When SiC (P63mc) is measured, the volume is 10.36 Å³/atom (6-layer polytype, diffraction). We ran Vashishta (force field) on 6H-SiC in #186 (started as P63mc) and found that its volume is 10.3 Å³ per atom.

When CaF2 (Fm-3m) is measured, the volume is 13.50 Å³/atom (100 K, diffraction). We ran PET-OMAD-S (machine-learned potential) on CaF2 in #26 and found that its volume is 14.0 Å³ per atom.